First-principles data

At the r2SCAN+rVV10 level, rock-salt NaH shows a bulk elastic modulus of 25 GPa. In the lab, it shows a bulk modulus of 19 GPa (NaCl).

According to DFT (r2SCAN), LiLaNi (Cmcm, orthorhombic) has a mass per unit volume of 4.93 g/cm3, an energy relative to the most stable decomposition products of 18 meV/atom, a cohesive energy Ec of 3.55 eV atom⁻¹ and a DOS(EF) of 0.80 per eV per atom.

At the DFT (r2SCAN) level, Ti3MoAl2 (P-3m1) shows a bulk elastic modulus of 146 GPa.

According to DFT (r2SCAN), the (100) Dy4CoCd surface (F-43m, cubic) (non-spin-polarized) has a surface energy σ of 1.2 J/m².

According to GW (G0W0@r2SCAN), Ag4TeSe2 (C2/m) has a calculated energy band gap of 0.3 eV.

At the DFT (r2SCAN) level, Hf2Ge (I4/mcm) shows a formation energy of -0.7 eV atom⁻¹.

At the DFT (r2SCAN) level, the (130) ThCo2Ni3 surface (Cmmm, orthorhombic) shows a surface energy σ of 2.1 J/m².

At the DFT (r2SCAN) level, Ce2PbH2 (I4/mmm, tetragonal) shows a cell volume per atom of 20 Å³/atom.

According to DFT (r2SCAN), the (10-2) surface of GePN3 (P21) (remark: may be polar) has a surface energy σ of 1.8 J/m².

At the DFT (r2SCAN) level, the (0001) Co3Ni2 surface (R-3m, rhombohedral) shows a surface energy σ of 2.0 J/m².

According to the RPA on formation and cohesion (on r2SCAN's orbitals), SiSeS (P21/c) has a formation energy in the random phase approximation of -0.64 eV atom⁻¹ and a cohesive energy E_coh from ACFDT-RPA of 3.83 eV atom⁻¹.

According to DFT (r2SCAN), alpha-cristobalite GeO2 (P41212, tetragonal) has a bulk elastic modulus of 20 GPa. Experiment gives GeO2 (amorphous) a bulk modulus of 24 GPa (adiabatic).

At the r2SCAN+rVV10 level, wurtzite LiBr shows a cell volume per atom of 24 Å³/atom. In experiments on LiBr (Fm-3m), the volume is 20.81 Å³/atom (diffraction).

According to hybrid DFT (HSE06), kesterite Cu2ZnGeS4 has a calculated lowest direct bandgap of 1.95 eV. Measurements on it find a band gap of 2.11 eV (10 K, optical transmission).

According to r2SCAN+U, Rb4CuSi2O7 (P-1, triclinic) has a site magnetic moment (max.) of 0.63 Bohr magnetons, a magnetization of 0.00 T and an energy of the lowest non-ferromagnetic order relative to the ferromagnetic state of -1 meV per magnetic atom.

According to DFT (PBEsol), Sb(SH)S (Pnma, orthorhombic) (compare: mixture) has a PBEsol equilibrium volume of 19.89 Å³/atom and a formation energy calculated with the PBEsol functional of -0.265 eV atom⁻¹.